Computed values

Sr2MgOsO6 in I4/m was studied in r²SCAN, where its volume per atom equals 12.2 Å3/atom.
Within r²SCAN, MoSn2 in I4/mmm is found to have a crystallographic density D_x of 9.49 g/cc, an E_hull (compound itself excluded from the hull) of 166 meV per atom, a cohesive energy of 3.89 eV per atom and a DOS at the Fermi level of 0.09 per eV per atom.
Within r²SCAN, rock-salt YAs is found to have a modulus of elasticity in shear of 58 GPa and a Young's modulus E of 140 GPa.
Within r²SCAN+rVV10, AgAl5Te8 in P-42m is found to have a lattice thermal conductivity κ_a at 300 K from r2SCAN BTE calculations of 3.52 W/m-K, a lattice contribution to the thermal conductivity along b at 300 K (Boltzmann transport, r2SCAN meta-GGA) of 3.52 W/m-K, a c-axis lattice thermal conductivity at 300 K from the Boltzmann transport equation with r2SCAN of 1.10 W/m-K, a phonon mean free path at 50% cumulative lattice thermal conductivity at 300 K (BTE, r2SCAN) of 31.1 nm, a direction-averaged phonon thermal conductivity of the isotopically pure crystal at 300 K from the Boltzmann transport equation with r2SCAN of 2.76 W/m-K and a proportion of heat-carrying phonon scattering due to four-phonon interactions in an r2SCAN BTE calculation at 300 K of 14.2 %.
Within r²SCAN0, spinel ZnGa2O4 is found to have a high-frequency dielectric constant of 3.47, a frequency of the lowest Γ-point optical mode of 140 1/cm and an ω_max(Γ) with LO–TO splitting of 746 1/cm. As measured, it has an electronic permittivity of 3.78 (single crystal, infrared ellipsometry).
CaGa2Te4 in #66 was studied in Boltzmann equation in r²SCAN, where its off-diagonal share of the lattice thermal conductivity at 300 K from r2SCAN Boltzmann transport equals 9.09 %, its κ_L,max/κ_L,min at 300 K (r2SCAN, BTE) equals 2.31, its worst-direction phonon thermal conductivity k_ph at 300 K (Boltzmann transport, r2SCAN) equals 0.81 W/m-K, its mean phonon Γ/ω (r2SCAN, 300 K) equals 3.1 % and its lattice thermal conductivity (κ_xx + κ_yy + κ_zz)/3 at 300 K in r2SCAN equals 1.18 W/m-K.
Within Boltzmann transport with scattering in proportion to the density of states (r²SCAN's bands fitted to HSE06's, with spin-orbit coupling), ZnGa2GeN4 in I-42m (temperature: 600, bands: hse06, doping: 19) is found to have a thermoelectric power for 10¹⁹ electrons/cm³ at 600 K in the DOS scattering model of -147 μV K⁻¹ and a Seebeck coefficient α at n_h = 10¹⁹ cm⁻³ and T = 600 K with relaxation time τ ∝ 1/DOS of 407 μV K⁻¹.
La4ON2 in #139 was studied in r²SCAN, where its crystallographic density D_x equals 6.91 g/cc, its E_hull (compound itself excluded from the hull) equals 90 meV per atom, its cohesive energy equals 5.74 eV per atom and its DOS at the Fermi level equals 0.45 per eV per atom.
rosiaite-type CaSb2O6 (gap: G0W0, wavelength: 589, thickness: 500) was studied in r²SCAN with independent particles and G0W0's gap, at 589 nm, where its refractive index n at 589 nm (below the direct band gap) equals 1.78 and its double refraction at 589 nm (if that is longer than the direct-gap wavelength) equals 0.061.
Within r²SCAN, Pd2In in #62 is found to have a net magnetic moment μ of 0.00 μB per atom.
the AlCl3(100) surface in #12 was studied in r²SCAN+rVV10, where its surface energy σ equals 0.14 J/m^2.
BeAl2S4 in I-4 was studied in HSE, where its volume per atom equals 19.1 Å3/atom.